Calculated properties

Compound, Space group, System, Method, Remark, Result, lab value
intermetallic EuAg4Sn, F-43m, -, PET-OMat-S (machine-learned potential), -, G_VRH 22.68 GPa; modulus of elasticity (Hill average) 60.68 GPa; elastic stiffness constant C11 85.24 GPa; elastic stiffness constant C12 50.83 GPa; elastic stiffness constant C44 27.30 GPa; ν_VRH 0.338, -
carbon tetrafluoride phase II, -, at a pressure of 2 GPa, HSE06+D3, "doubtful: the pseudopotential, basis or grid may have caused an error", calculated band-gap energy 12.30 eV, -
In4NP2Sb, P3m1, ordered P3m1 structure with 10% unlike-atom pairs, MACE-MPA-0 (machine-learned potential), -, formation energy 0.02 eV atom⁻¹, -
Pt5Ni3, I-4m2, -, rev-vdW-DF2, doubtful: it includes the strain energy of another functional's geometry, formation energy -0.05 eV atom⁻¹, -
C6H14Cl4CoP2, P21/c, -, SCAN+rVV10, -, largest local spin magnetic moment μ_spin 2.574 μB, -
cadmium tin oxide (Cd4SnO5), R3m, at a pressure of 8 GPa, r²SCAN, -, volume per atom 15.2 A^3/atom, -
Ni (nickel), R-3m, -, PET-OMat-S (machine-learned potential), -, bulk modulus K 205 GPa, Ni (Fm-3m): bulk modulus = 177.3 GPa (soft)
Pt2S2SeTe, Cm, -, MS-PBEl, doubtful: it includes the strain energy of another functional's geometry, formation energy -0.28 eV atom⁻¹, -
TiTa3CN3, P3m1, -, MACE-MPA-0 (machine-learned potential), -, frequency of the lowest Γ-point optical mode (negative values denote imaginary frequencies) 59.45 cm^-1, -
intermetallic Co7AuIn4, P-6m2, -, r²SCAN, -, reflectance R at λ = 589 nm 54.71 %; index of refraction at 589 nm 2.362; extinction coefficient k at 589 nm 3.092; index of refraction at 193 nm 1.338; extinction coefficient k at 193 nm 2.259, -
Nd2CuO4 (neodymium cuprate), I4/mmm, at a pressure of 4.5 GPa, PET-OMat-S (machine-learned potential), -, volume per atom 13.5 A^3/atom, "Nd2CuO4 (I4/mmm) at ambient pressure: volume = 13.45 Å³/atom (20 K, diffraction)"
C24H16F4I2N2, P-1, -, HSE06+D3(BJ), -, calculated min. direct gap 4.234 eV; directionally averaged hole effective mass (harmonic mean) 2.958 m0, -
rubidium sodium scandium sulfide (RbNaSc2S4), P-6m2, -, PBEsol, -, volume per atom 21.6 A^3/atom, -
Sc2Te2S, R-3m, -, optB88-vdW, -, DOS near EF (about ±0.2 eV) 0.082 states/eV per atom, -
AgSn2InTe4, P2/m, "+3% biaxial strain in the (100) plane, other dimensions held", HSE06, -, DOS near EF (about ±0.2 eV) 0.328 states/eV per atom, -
barium nickel germanide (BaNiGe3), I4mm, -, PBEsol, -, formation energy -0.52 eV atom⁻¹, -